DFT results

As measured, SnCuZr (Pnma) has a = 6.628 Å (experimental cell quoted from ICSD 190123, on the paper's own axes). Within GGA-PBEsol, SnCuZr [Pnma, no. 62] is found to have a lattice constant a of 6.616 Å, a lattice constant b of 4.315 Å, a lattice constant c of 7.650 Å, a density of 8.318 g/cm³ and a mean distance to the nearest neighbour of 2.673 Å. When V2O3 (R-3c) at ambient pressure is measured, a = 4.952, c = 14.002 Å (diffraction). When V2O3 (karelianite, R-3c) at ambient pressure is measured, the density is 5.0216 g/cm³ (X-ray density). Within r²SCAN, corundum-type V2O3 [R-3c] (at 9 GPa) is found to have a lattice constant a of 4.917 Å, a lattice constant c of 13.90 Å, a density of 5.131 g/cm³, a mean distance to the nearest neighbour of 1.948 Å, a shortest distance from O to its first shell of neighbours of 1.948 Å and a longest distance from O to its first shell of neighbours of 2.047 Å. Mg6SSeTe4 [P3m1] was studied in HSE, where its lattice constant a equals 4.425 Å, its lattice constant c equals 21.50 Å, its density equals 3.494 g/cm³, its mean distance to the nearest neighbour equals 2.656 Å, its shortest distance from Se to its first shell of neighbours equals 2.563 Å and its longest distance from Se to its first shell of neighbours equals 2.641 Å. Within HSE, Sc<sub>2</sub>GeO<sub>4</sub> [Fd-3m, no. 227] (pressure: 16 GPa) is found to have a lattice constant a of 8.758 Å, a density of 4.479 g/cm³, a mean distance to the nearest neighbour of 2.081 Å, a shortest distance from Sc to its first shell of neighbours of 2.077 Å, a longest distance from Sc to its first shell of neighbours of 2.077 Å and a change in volume of -8.871 %.